Within DFT-HSE06, AgRhS2 (space group P3m1) is found to have an average volume per atom of 18 Å³ per atom.
Within DFT-PBEsol, In2SiGeO7 (space group Imma) is found to have an average volume per atom of 10 Å³ per atom.
ScGaAl (space group P4/nmm) was studied in DFT-PBEsol, where its average volume per atom equals 18 Å³ per atom.
Fe2BiSbO8 (space group Immm) ([100] axis strained uniaxially by +0.8%) was studied in DFT-r2SCAN, where its average volume per atom equals 12 Å³ per atom.
Within DFT-PBEsol, W2V2Ge3Si5 (space group P4mm) is found to have an average volume per atom of 14 Å³ per atom.
NiAs-type magnesium telluride ((11-20) biaxial strain, ε = -3%) was studied in DFT-r2SCAN, where its average volume per atom equals 25 Å³ per atom. When unstrained MgTe (P63mc) is measured, the volume is 32.42 Å³/atom (diffraction).
aluminum orthoniobate (space group Cmmm) was studied in DFT-r2SCAN, where its average volume per atom equals 10 Å³ per atom.
Ge6SiO8 (space group F-43m) was studied in optB86b-vdW+U, where its average volume per atom equals 16 Å³ per atom.
LaYRu2Si2 (space group P4mm) was studied in r2SCAN+SOC, where its average volume per atom equals 20 Å³ per atom.
Ti2NbIn (space group P4/mmm) was studied in DFT-r2SCAN, where its average volume per atom equals 18 Å³ per atom.
Within DFT (LDA), Ba6ZrTe3Se5 (space group Fmm2) is found to have an average volume per atom of 37 Å³ per atom.
Within r2SCAN+D3(BJ), V5Ga (space group P2/m) is found to have an average volume per atom of 13 Å³ per atom.
CoAlSi (space group P2_1/m) (pressure: 6 GPa) was studied in MACE-MPA-0 (machine-learned potential), where its average volume per atom equals 13 Å³ per atom.
Within DFT (LDA), NiSnP (space group F-43m) is found to have an average volume per atom of 16 Å³ per atom.
Within GFN1-xTB (tight binding), ZrTi2Se6 (space group R-3) (remark: doubtful: it relaxed to a cell whose proportions differ from the given one's by over 8%) is found to have an average volume per atom of 21 Å³ per atom.
Within PET-OMat-S (machine-learned potential), Y3ZrCo6Al2 (space group R3m) is found to have an average volume per atom of 16 Å³ per atom.
beta-cristobalite SiO2 (space group I-42d) (+3% biaxial strain in the (100) plane) was studied in PET-MAD-S 1.6+D3(BJ) (machine-learned potential), where its average volume per atom equals 16 Å³ per atom. In experiments on unstrained SiO2 (P3121), the volume is 12.56 Å³/atom (diffraction).
Al2In2PAsSb2 (space group Fmm2) was studied in DFT (LDA), where its average volume per atom equals 27 Å³ per atom.
Within PET-MAD-S 1.6 (machine-learned potential), Cu7In (space group Fm-3m) is found to have an average volume per atom of 13 Å³ per atom.
Within PET-OMat-S (machine-learned potential), Ca2RhLiN (space group P4/mmm) is found to have an average volume per atom of 20 Å³ per atom.
Within HSE12s, V10CrMo (space group C2/m) (remark: doubtful: it relaxed to a cell whose proportions differ from the given one's by over 8%) is found to have an average volume per atom of 13 Å³ per atom.
Within DFT-PBEsol, triclinic bismuth orthoniobate is found to have an average volume per atom of 13 Å³ per atom. Experimentally, BiNbO4 (P-1) has a volume of 13.55 Å³/atom (diffraction).
Sr2TeBr2 (space group R-3m) ([0001] axis strained uniaxially by +1.5%) was studied in HSE06+D3, where its average volume per atom equals 38 Å³ per atom.
Within DFT-HSE06, HfIr2Ga (space group I4/mmm) is found to have an average volume per atom of 16 Å³ per atom.